Calculated properties

STaTe3W (P3m1), P = 4 GPa by r²SCAN+rVV10 -> density of electronic states g(E) within roughly 0.2 eV on either side of the Fermi level 0.796 states/eV per atom
LiMnNbO4 (Imma) by LDA (remark: not the ground state) -> mean atomic volume 10.8 Å3/atom
C2CrMnO6 (R-3) by GGA-PBE -> net magnetic moment μ 0.10 Bohr magnetons per atom
N2ScY (C2/m) by GGA-PBEsol -> density ρ 5.267 g/cc, mean nearest-neighbour distance 2.263 Å, lattice parameter along the a axis 10.94 Å, b-axis lattice constant 3.311 Å, c-axis length 9.321 Å, conventional unit cell angle β 115.0 °
P2SrZn2 (P-3m1) by GGA-PBEsol (remark: without LO-TO splitting) -> maximum zone-center phonon frequency (no LO-TO splitting) 299 1/cm; vs experiment: P2SrZn2 (P-3m1): highest zone-centre phonon = 313 cm⁻¹ (film, Raman)
Au2BiSn (P-6m2) by PET-OMAD-S (machine-learned potential) (remark: without LO-TO splitting) -> maximum zone-center phonon frequency (no LO-TO splitting) 153 1/cm
S2Se2SnZr, 2D form, -1% uniaxial strain along the shortest lattice vector by HSE03 (remark: doubtful: the gap is so narrow that the bands may be crossed or inverted) -> calculated E_g^dir 0.994 eV
HgInO (P4/mmm) by WC -> density of electronic states g(E) within roughly 0.2 eV on either side of the Fermi level 0.394 states/eV per atom